According to DFT-r2SCAN, orthorhombic Sn₃NbS₈ [Cmmm] (under 1.5 GPa pressure) has an a-axis length of 9.223 Å, a b-axis lattice constant of 12.71 Å, a c-axis lattice parameter of 4.479 Å, a volumetric mass density of 4.464 g/cm³, an average nearest-neighbor distance ⟨dNN⟩ of 2.510 Å and a mean bond length between the Nb site and its 8 nearest neighbours of 2.501 Å.
At the DFT-PBE level, monoclinic Ga₄InYN₆ [Cm] shows an a-axis length of 5.863 Å, a b-axis lattice constant of 10.19 Å, a c-axis lattice parameter of 5.355 Å, a volumetric mass density of 5.885 g/cm³, an average nearest-neighbor distance ⟨dNN⟩ of 2.012 Å and a cell angle beta (conventional cell) of 90.07 degrees.
At the DFT-PBEsol level, rhombohedral Na₆PBi [R3̄m] shows an a-axis length of 5.157 Å, a c-axis lattice parameter of 25.19 Å, a volumetric mass density of 3.244 g/cm³, an average nearest-neighbor distance ⟨dNN⟩ of 3.020 Å, a shortest Na–neighbor distance in the first coordination shell of 2.884 Å and a largest Na–ligand distance in the first coordination shell of 3.765 Å.
According to DFT-PBEsol, CaPtCdSn [Amm2] has an a-axis length of 7.768 Å, a b-axis lattice constant of 4.373 Å, a c-axis lattice parameter of 10.32 Å, a volumetric mass density of 8.830 g/cm³, an average nearest-neighbor distance ⟨dNN⟩ of 2.796 Å and a shortest Sn–neighbor distance in the first coordination shell of 2.703 Å.
At the DFT-PBE level, trigonal Al₂Zn [P3̄m1] shows an a-axis length of 2.826 Å, an average nearest-neighbor distance ⟨dNN⟩ of 2.826 Å and a shortest Zn–neighbor distance in the first coordination shell of 2.826 Å.
According to DFT-r2SCAN, hexagonal Mo₆WC₇ [P6̄m2] has an a-axis length of 2.915 Å, a c-axis lattice parameter of 19.77 Å, a volumetric mass density of 9.630 g/cm³, an average nearest-neighbor distance ⟨dNN⟩ of 2.196 Å, a shortest C–neighbor distance in the first coordination shell of 2.195 Å and a largest C–ligand distance in the first coordination shell of 2.200 Å.
According to DFT-PBE, orthorhombic TaSiCSn [Pmm2] has an a-axis length of 2.997 Å, a b-axis lattice constant of 3.101 Å, a c-axis lattice parameter of 7.343 Å, a volumetric mass density of 8.265 g/cm³, an average nearest-neighbor distance ⟨dNN⟩ of 2.147 Å and a shortest Ta–neighbor distance in the first coordination shell of 2.709 Å.
According to PBE+U, monoclinic Pt₂EuB₂ [C2/c] has an a-axis length of 9.156 Å, a b-axis lattice constant of 5.775 Å, a c-axis lattice parameter of 7.390 Å and a cell angle beta (conventional cell) of 127.5 degrees.
According to PBE+D3(BJ), Hg2PI [R3m] (-1.2% uniaxial strain along [11-20]) has an a-axis length of 4.388 Å, a c-axis lattice parameter of 23.02 Å, a volumetric mass density of 7.332 g/cm³, an average nearest-neighbor distance ⟨dNN⟩ of 2.609 Å, a shortest Hg–neighbor distance in the first coordination shell of 2.443 Å and a largest Hg–ligand distance in the first coordination shell of 2.530 Å.
Measurements on CoLaO3 (Pm-3m) find a = 3.82 Å (diffraction). Measurements on CoLaO3 (R-3c) find a density of 7280 kg/m³ (298 K, from lattice constants). According to DFT-r2SCAN, cubic CoLaO₃ [Pm3̄m] has an a-axis length of 3.813 Å, a volumetric mass density of 7.365 g/cm³ and an average nearest-neighbor distance ⟨dNN⟩ of 2.064 Å.
At the DFT-PBEsol level, tetragonal GeBi₂S₂Te₂ [I4̄m2] (under 4 GPa pressure) shows an a-axis length of 5.778 Å, a c-axis lattice parameter of 10.62 Å, a volumetric mass density of 7.587 g/cm³, an average nearest-neighbor distance ⟨dNN⟩ of 2.739 Å, a shortest Te–neighbor distance in the first coordination shell of 2.930 Å and a largest Te–ligand distance in the first coordination shell of 3.140 Å.
According to DFT-PBEsol, orthorhombic Al₅Cu [Amm2] has an a-axis length of 4.495 Å, a b-axis lattice constant of 2.835 Å, a c-axis lattice parameter of 14.46 Å, a volumetric mass density of 3.577 g/cm³ and an average nearest-neighbor distance ⟨dNN⟩ of 2.720 Å.
According to DFT-PBEsol, orthorhombic Ti₂NbHfO₈ [Cmm2] ([100] axis strained uniaxially by -1%) has an a-axis length of 6.552 Å, a b-axis lattice constant of 6.685 Å, a c-axis lattice parameter of 6.104 Å, a volumetric mass density of 6.150 g/cm³, an average nearest-neighbor distance ⟨dNN⟩ of 1.974 Å and a shortest O–neighbor distance in the first coordination shell of 1.931 Å.
At the DFT-PBE level, hexagonal Ag₂Li [P6̄2m] ([11̄00] axis strained uniaxially by -2.4%) shows an a-axis length of 7.645 Å, a c-axis lattice parameter of 2.890 Å, a volumetric mass density of 7.458 g/cm³, an average nearest-neighbor distance ⟨dNN⟩ of 2.693 Å, a shortest Ag–neighbor distance in the first coordination shell of 2.653 Å and a largest Ag–ligand distance in the first coordination shell of 2.987 Å.
According to DFT-PBE, orthorhombic HfSi₂O₆ [C222] (under 8 GPa pressure) has an a-axis length of 5.102 Å, a b-axis lattice constant of 9.496 Å, a c-axis lattice parameter of 5.921 Å, a volumetric mass density of 3.828 g/cm³, an average nearest-neighbor distance ⟨dNN⟩ of 1.638 Å and a shortest Si–neighbor distance in the first coordination shell of 1.598 Å.
Experimentally, CrCoO4 (Cmcm) has a = 5.524, b = 8.308 Å (powder, X-ray diffraction, on the paper's own axes). Experimentally, CrCoO4 (phase not stated) has a density of 4 g/cm³ (298 K). According to DFT-PBEsol, orthorhombic CrCoO₄ [Cmcm] has an a-axis length of 5.393 Å, a b-axis lattice constant of 7.918 Å, a c-axis lattice parameter of 5.852 Å, a volumetric mass density of 4.649 g/cm³ and an average nearest-neighbor distance ⟨dNN⟩ of 1.709 Å.